First-principles data

glaserite-type K3NaSe2O8 (space group P-3m1), Te substituting for Se, 1 in 6 by r2SCAN => a 5.876 Å, c-axis lattice parameter 7.515 Å, avg. dopant–NN distance (4 neighbors) 1.814 Å, atomic volume change ΔΩ/Ω0 1.742 %
InGa2AlAs4 (space group No. 6) by PBEsol => a 7.066 Å, b lattice parameter 4.082 Å, c-axis lattice parameter 7.079 Å, cell angle beta (conventional cell) 109.4 °
SiGe (space group No. 1), point defect Al_Si (site 3 of 6), sublattice concentration 1/12 by PBE => a 3.992 Å, b lattice parameter 6.865 Å, c-axis lattice parameter 10.56 Å, avg. dopant–NN distance (4 neighbors) 2.462 Å, atomic volume change ΔΩ/Ω0 1.175 %
CdO (space group P42/mnm) by PBE => a 6.232 Å, c-axis lattice parameter 3.669 Å
HfZrSe4, atomically thin sheet by PBEsol => a 3.729 Å, b lattice parameter 6.445 Å, vertical distance between the top and bottom atoms 3.156 Å
Na6Sn2S7 (space group No. 15), point defect Nb_Sn, sublattice concentration 1/4 by PBE => a 9.510 Å, b lattice parameter 10.72 Å, c-axis lattice parameter 15.49 Å, avg. dopant–NN distance (4 neighbors) 2.323 Å, atomic volume change ΔΩ/Ω0 -0.263 %
Ge (space group No. 166), (111) biaxial strain, ε∥ = +2% by PBE => a 4.153 Å, c-axis lattice parameter 9.911 Å
LaBi2FeO6 (space group R3), Sn substituting for Bi (6-fold site), 1 in 8 by PBEsol => a 5.836 Å, c-axis lattice parameter 14.81 Å, avg. dopant–NN distance (6 neighbors) 2.113 Å, atomic volume change ΔΩ/Ω0 -0.867 %
V4GaS8 (space group F-43m) by PBEsol => a 9.545 Å, volumetric mass density 4.047 g/cc, average distance from each atom to its closest neighbor 2.275 Å, shortest nearest-neighbor distance 2.266 Å; vs lab value: a = 9.661 Å (diffraction)
Si7Ge (space group Cm) by PBEsol => a 14.36 Å, b lattice parameter 3.853 Å, c-axis lattice parameter 6.672 Å
Pt2Pd3 (space group No. 12) by PBE => a 9.246 Å, b lattice parameter 2.789 Å, c-axis lattice parameter 6.852 Å, volumetric mass density 15.31 g/cc, average distance from each atom to its closest neighbor 2.779 Å, cell angle beta (conventional cell) 119.5 °
BaScGeH (space group P-6m2), La substituting for Ba, 1 in 8 by r2SCAN => a 4.706 Å, c-axis lattice parameter 4.682 Å, avg. dopant–NN distance (3 neighbors) 2.549 Å, atomic volume change ΔΩ/Ω0 -2.151 %
CoP3 (space group Im-3), Ru substituting for Co, 1 in 8 by PBEsol => a 7.686 Å, avg. dopant–NN distance (6 neighbors) 2.288 Å, atomic volume change ΔΩ/Ω0 1.870 %
Hf3TiS5Se3 (space group No. 156), point defect Bi_Ti, sublattice concentration 1/4 by PBE+D3(BJ) => a 3.635 Å, c-axis lattice parameter 23.43 Å, avg. dopant–NN distance (6 neighbors) 2.736 Å, atomic volume change ΔΩ/Ω0 2.465 %
Fe2VN3 (space group No. 156) by PBEsol => a 2.994 Å, c-axis lattice parameter 7.392 Å
InGaNSb (space group P3m1) by PBEsol => a 3.865 Å, c-axis lattice parameter 6.603 Å, volumetric mass density 6.227 g/cc, average distance from each atom to its closest neighbor 2.183 Å, shortest nearest-neighbor distance 1.935 Å
Ti2Sn2MoSe10 (space group C2) by rev-vdW-DF2 => a 6.348 Å, b lattice parameter 18.63 Å, c-axis lattice parameter 5.902 Å, volumetric mass density 5.800 g/cc, average distance from each atom to its closest neighbor 2.583 Å, cell angle beta (conventional cell) 90.53 °
SrCaW2O8 (space group No. 82) by PBE => a 5.394 Å, c-axis lattice parameter 11.79 Å, volumetric mass density 6.033 g/cc, average distance from each atom to its closest neighbor 1.922 Å, avg. distance from W to its 4 NNs 1.799 Å
WTi5C6 (space group C2/m) by LDA => a 13.13 Å, b lattice parameter 3.017 Å, c-axis lattice parameter 6.041 Å, volumetric mass density 7.061 g/cc, average distance from each atom to its closest neighbor 2.124 Å, cell angle beta (conventional cell) 103.3 °
HfMoO5 (space group Pm) by r2SCAN => a 3.932 Å, b lattice parameter 3.759 Å, c-axis lattice parameter 6.450 Å, volumetric mass density 6.232 g/cc, average distance from each atom to its closest neighbor 1.876 Å, avg. distance from Mo to its 6 NNs 1.922 Å
Pb4S3Se (space group No. 166) by PBEsol => a 4.203 Å, c-axis lattice parameter 41.17 Å
Sn4Si4C5Ge3 (space group No. 6) by r2SCAN => a 6.353 Å, b lattice parameter 3.539 Å, c-axis lattice parameter 12.08 Å
SnSi3 (space group No. 51) by r2SCAN => a 3.990 Å, b lattice parameter 8.128 Å, c-axis lattice parameter 5.708 Å
ilmenite-type MgTiO3 by PBE => a 5.096 Å, c-axis lattice parameter 14.03 Å; vs lab value: a = 5.055, c = 13.899 Å (ilmenite)